- Zr2SrBaO6 (Fm-3m), -0.8% (001) biaxial strain: PET-OMAD-S+D3(BJ) (machine-learned potential) V/N 14 Å³ per atom
- Ni3Mn (P4/mmm): MEAM (force field) V/N 11 Å³ per atom; vs experiment: Ni3Mn (Pm-3m): volume 11.60 Å³/atom (diffraction)
- HgCs4P2 (R-3m): rev-vdW-DF2 V/N 45 Å³ per atom
- 4H-zinc(II) sulfide, +1% (0001) biaxial strain: DFT (PBE) V/N 21 Å³ per atom; vs experiment: unstrained ZnS (4-layer polytype, P63mc): volume 19.81 Å³/atom (diffraction)